AgInSe2 (P4/nmm), (100) surface, 7.8 Å film / GGA-PBE / VBM depth below vacuum: 4.9 eV
vacancy-ordered double perovskite rubidium hexachlorostannate / r²SCAN / E<sub>form</sub>: -1.8 eV/atom; vs expt.: formation enthalpy = -1529 kJ/mol (powder, 298 K, solution calorimetry)
ordered Sc<sub>0.5</sub>In<sub>0.5</sub>N (P4/mmm, tetragonal), O substitutional on N (ON) (next to 2 In and 4 Sc), 1 out of 16 / GGA-PBEsol / a-axis lattice constant: 3.213 Å / lattice constant c: 4.602 Å / mean dopant-site bond length (CN = 6): 2.333 Å / relative variation of the volume per atom: 0.088 %
ordered In<sub>0.25</sub>Al<sub>0.75</sub>As<sub>0.25</sub>P<sub>0.25</sub>Sb<sub>0.5</sub> (Pmm2, orthorhombic) / DFT-LDA / atomic volume: 26 A^3/atom